With r²SCAN, we obtain for Pd3Ga7 [Im-3m] a bulk elastic modulus of 108 GPa. With r²SCAN, we obtain for huntite-type YGa₃(BO₃)₄ [R32, no. 155] a crystal density of 4.62 g/cm^3, a decomposition energy (negative if stable) of 5 meV atom⁻¹ and a crystal binding energy relative to isolated atoms of 6.17 eV atom⁻¹. Calculations on Ta₅Se₂ [I4/mmm, no. 139] with r2SCAN+rVV10 yield an exfoliation energy of 34.4 meV Å⁻² and an exfoliation energy E_exf (dispersion term omitted) of 8.06 meV Å⁻². Calculations on Hf2NiGe2 [C2/m] with r²SCAN yield a volume per atom of 16 Å^3/atom. With r2SCAN+rVV10, we obtain for Pb₃FeSn₁₂Te₁₆ [R3m, no. 160] a largest atomic magnetic moment of 3.44 Bohr magnetons, a magnetization of 0.00 T and an E(lowest non-FM order) − E(FM) of -7 meV per magnetic atom. With r²SCAN, we obtain for Ti₃Ta₂C₄ [C2/m, no. 12] a crystal density of 8.84 g/cm^3, a decomposition energy (negative if stable) of 35 meV atom⁻¹, a crystal binding energy relative to isolated atoms of 7.60 eV atom⁻¹ and a D(E_F) of 0.28 per eV per atom. Calculations on the (11-21) surface of WC-type VN [P-6m2] with PBEsol yield a workfunction of 3.4 eV. When VN (Fm-3m) is measured, the work function is 2.75 eV (thermionic emission). Calculations on Fe₃Ni₄Ga [I4/mmm, no. 139] with r2SCAN, from the Fermi surface yield an average unscreened plasma frequency of 5.99 eV. With the study of adsorption in BEEF-vdW (on RPBE's structures), we obtain for the (110) surface plane of Ti₆CN₂ [P4₂/mnm, no. 136] a standard deviation of the oxygen adsorption energy over the BEEF-vdW ensemble of 0.27 eV. With r2SCANh, we obtain for Be₈Cd₇SnGe₁₆P₃₂ [I4̄, no. 82] (NM calculation) a crystal density of 4.10 g/cm^3. Calculations on HoSbTe₃ [R3̄m, no. 166] with HSE06 (remark: 4f levels left out) yield a calculated direct gap E_g^dir of 1.12 eV. With r²SCAN, we obtain for the (112̄3) surface plane of Ca₂RuZn₃ [R3̄m, no. 166] a workfunction of 3.1 eV. Calculations on Ca₃GaAs₃ [Pnma, no. 62] with r2SCAN+rVV10 yield a volume per atom of 24 Å^3/atom. With r2SCAN+rVV10, we obtain for AgCuIn₂Te₄ [I4̄2m, no. 121] a shear modulus μ of 17 GPa and a Young's modulus of 46 GPa. With r²SCAN, we obtain for CsV₃O₈ [P2₁/m, no. 11] a bulk elastic modulus of 32 GPa. Calculations on Sr₄Ca₃Co₄Ge(PO₄)₈ [P1, no. 1] with r2SCAN+U yield a crystal density of 3.92 g/cm^3 and a decomposition energy (negative if stable) of 37 meV atom⁻¹. Calculations on Co6Sn2B [Fm-3m] with r²SCAN yield a crystal density of 9.38 g/cm^3, a decomposition energy (negative if stable) of 153 meV atom⁻¹, a crystal binding energy relative to isolated atoms of 4.47 eV atom⁻¹ and a D(E_F) of 0.61 per eV per atom. With r2SCAN+U+rVV10, we obtain for the (100) surface of CuMgP2O7 [P-1] a γ_surf of 0.7 J/m2. With r²SCAN, we obtain for Ru2Sn [Pnma] a bulk elastic modulus of 221 GPa. Calculations on rock-salt HfC with r²SCAN yield a formation enthalpy of -1.1 eV atom⁻¹. In the lab, it shows a formation enthalpy of -1.192 eV/atom (298 K). With PBEsol, we obtain for MoCrC [P21/c] a volume per atom of 11 Å^3/atom. With r²SCAN, we obtain for LaNiSi [I4₁md, no. 109] (NM calculation) a volume per atom of 20 Å^3/atom. Calculations on the (011̄8) surface plane of Hf₂ZrN₂ [R3̄m, no. 166] with r²SCAN yield a workfunction of 2.8 eV. With PBEsol, we obtain for HfCuGe [Pnma, no. 62] a bulk elastic modulus of 156 GPa. With HSE06, we obtain for SbPO₄ [P2₁/m, no. 11] a calculated energy gap of 5.2 eV. With r2SCAN+rVV10, we obtain for Ho₃CrO₆ [R3̄, no. 148] an electron effective mass m* of 3.29 m0. With revTPSS, we obtain for Y4Ge3 [I-43d] a crystal density of 5.61 g/cm^3 and a D(E_F) of 0.09 per eV per atom. With r²SCAN, we obtain for the (10-11) surface of black dioptase (CuSiO3) [R-3] a r2SCAN-calculated energy of nondissociative adsorption of CH₄ of -0.27 eV. Calculations on TaBe8Sn3Si4As16 [I-4] with r²SCAN yield a volume per atom of 21 Å^3/atom. Calculations on CaGaN [P4/nmm, no. 129] with PBEsol yield a volume per atom of 16 Å^3/atom. As measured, it has a volume of 16.05 Å³/atom (diffraction). With r²SCAN, we obtain for the neutral O vacancy in orthorhombic perovskite YScO₃ a vacancy-induced Δμ_tot of 0.00 Bohr magnetons. Calculations on La4Bi2O [I4/mmm] with r2SCAN+rVV10 yield an elongation of the equilibrium crystal shape of 1, a Wulff shape flatness of 1.37, an area-averaged γ of the equilibrium crystal shape (ECS) of 0.73 J/m2, a formation energy of a 5-nanometer particle of -1.430 eV atom⁻¹ and a contribution of {001} to the surface area of the equilibrium crystal shape (ECS) of 34.1 %.